gadolinium-doped zinc blende Al0.75Sc0.25N, 12.5 at.% on the cation sublattice, unstressed, disorder represented by a single Al30Sc12Gd6N48 quasirandom cell / r²SCAN (remark: not checked against measurements) / a lattice parameter 4.610 Å
wurtzite AlN with Gd on 8.33% of the cation sites, (0001) film at -2% biaxial strain, one quasi-random Al44Gd4N48 cell / LDA (remark: not checked against measurements) / a lattice parameter 3.088 Å / unit-cell dimension along the c axis 5.071 Å
perovskite SrTiO3:La,N (1 La_Sr + 1 N_O per 8 f.u.), lowest-energy configuration found, zero stress, space group C2, pseudocubic axes with a ≤ b ≤ c / LDA (remark: not checked against measurements) / unit cell parameter a 3.841 Å / b-axis lattice constant 3.841 Å / length of lattice vector c 3.893 Å / formula unit volume Vfu 57.43 Å³ / mean angle subtended at a shared anion by adjacent octahedral cations 168.7 degrees / largest deviation of α, β or γ from 90° 0.1 degrees
InAuLi2 (space group F-43m, no. 216) / RPBE / unit-cell parameter a 6.6224 Å; vs experiment: a = 6.466 Å (diffraction)
polar orthorhombic (Pca21) HfO2 with Ta on 12.5% of the cation sites and N on 6.25% of the anion sites, stress-free, one quasi-random Hf28Ta4O60N4 cell / PBEsol (remark: not checked against measurements) / a lattice parameter 5.216 Å / b lattice parameter 4.999 Å / unit-cell dimension along the c axis 5.035 Å
wurtzite GaN with 16.7% Zn and 8.33% Nb on the cation sublattice, unstressed, disorder represented by a single Ga36Zn8Nb4N48 quasirandom cell / HSE06 (remark: not checked against measurements) / a lattice parameter 3.225 Å / unit-cell dimension along the c axis 5.209 Å
vacancy-compensated Zn-doped wurtzite Al0.67Sc0.33N (Zn on 6.25% of cation sites, vacancies on 2.08% of N sites), unstressed, disorder represented by a single Al29Sc16Zn3N47 quasirandom cell / r2SCAN+rVV10 (remark: not checked against measurements) / a lattice parameter 3.275 Å / unit-cell dimension along the c axis 5.006 Å
wurtzite Ga0.75Sc0.25N with 4.17% Lu on the cation sublattice, unstressed, disorder represented by a single Ga34Sc12Lu2N48 quasirandom cell / PBEsol (remark: not checked against measurements) / a lattice parameter 3.292 Å / unit-cell dimension along the c axis 5.202 Å
planar-constrained hexagonal h-AlN with 12.5% of the cations replaced by B and 12.5% by Y, unstressed, disorder represented by a single Al36B6Y6N48 quasirandom cell / r²SCAN (remark: not checked against measurements) / a lattice parameter 3.373 Å / unit-cell dimension along the c axis 4.296 Å
ZrO2 in the polar orthorhombic Pca2_1 phase, (011)-oriented film, -1% biaxial strain / r²SCAN (remark: not checked against measurements) / a lattice parameter 5.233 Å / b lattice parameter 5.073 Å / unit-cell dimension along the c axis 5.090 Å
wurtzite AlN with 16.7% Mg and 16.7% Ti on the cation sublattice, (0001) film, equibiaxial strain -2%, one SQS realization, cell contents Al32Mg8Ti8N48 / LDA (remark: not checked against measurements) / a lattice parameter 3.105 Å / unit-cell dimension along the c axis 5.053 Å
rock salt Ga0.75Sc0.25N with compensating vacancies on 4.17% of the cation sites and compensating vacancies on 4.17% of the N sites, stress-free, one quasi-random Ga34Sc12N46 cell / LDA / a lattice parameter 4.284 Å